Calculated properties

C12H14N4O3 (P-1, triclinic) was studied in r²SCAN+rVV10, where its average volume per atom equals 9.1 Å³ per atom.

Tl2AcReO6 (C2/m, monoclinic) was studied in r²SCAN, where its average volume per atom equals 16.4 Å³ per atom.

Mg5Pt6In (Immm) was studied in r²SCAN, where its average volume per atom equals 15.8 Å³ per atom.

AlW4S8 (F-43m, cubic) was studied in r²SCAN, where its average volume per atom equals 17.9 Å³ per atom.

Ba3WO6 (P1, triclinic) was studied in r²SCAN, where its average volume per atom equals 16.3 Å³ per atom.

K4PH (C2/c, monoclinic) was studied in r²SCAN+rVV10, where its average volume per atom equals 34.8 Å³ per atom.

LaAg2Bi2 (Cmcm, orthorhombic) was studied in r²SCAN+rVV10, where its average volume per atom equals 25.8 Å³ per atom.

Within r²SCAN+rVV10, UOBr4 (I4/m) is found to have an average volume per atom of 30.3 Å³ per atom.

Within r²SCAN+rVV10, C14H20CoN18S2 (P-1, triclinic) is found to have an average volume per atom of 10.3 Å³ per atom.

In experiments on C5H2F4N2 (P21/c), the volume is 11.61 Å³/atom (296 K, diffraction). Within r²SCAN+rVV10, C5H2F4N2 (P21/c, monoclinic) is found to have an average volume per atom of 10.5 Å³ per atom.

Within r²SCAN+rVV10, NaMgSbS3 (P21/m) is found to have an average volume per atom of 20.8 Å³ per atom.

Cs2NbCl4F2 (I4/mmm) was studied in r²SCAN+rVV10, where its average volume per atom equals 28.4 Å³ per atom.

Y5Ni2Te (I4/mcm) was studied in r²SCAN, where its average volume per atom equals 24.5 Å³ per atom.

BaMg2Pd (Cmcm, orthorhombic) was studied in r²SCAN, where its average volume per atom equals 27.4 Å³ per atom.

Within r²SCAN, BaCa2Zn2 (P21/m, monoclinic) is found to have an average volume per atom of 33.6 Å³ per atom.

In the lab, BaGaSiH (P3m1) shows a volume of 21.11 Å³/atom (diffraction). BaGaSiH (P3m1, trigonal) was studied in r²SCAN, where its average volume per atom equals 20.8 Å³ per atom.

Within r²SCAN, AgGa2 (P-3m1, trigonal) is found to have an average volume per atom of 17.2 Å³ per atom.

Within r²SCAN, AgRuCl6 (R-3) is found to have an average volume per atom of 23.2 Å³ per atom.

Within r²SCAN, Sc3BiAsO (P21/m, monoclinic) is found to have an average volume per atom of 22.0 Å³ per atom.

Ca4InGe4 (C2/c, monoclinic) was studied in r²SCAN, where its average volume per atom equals 24.5 Å³ per atom.

Within r²SCAN, SrRhAgP (P4/nmm, tetragonal) is found to have an average volume per atom of 21.4 Å³ per atom.

Ba2CaAg (P4mm, tetragonal) was studied in r²SCAN, where its average volume per atom equals 43.2 Å³ per atom.

Ag4SiP8 (I41/a, tetragonal) was studied in r²SCAN, where its average volume per atom equals 18.9 Å³ per atom.

Rb3Sm2YO6 (C2/m, monoclinic) was studied in r²SCAN, where its average volume per atom equals 17.8 Å³ per atom.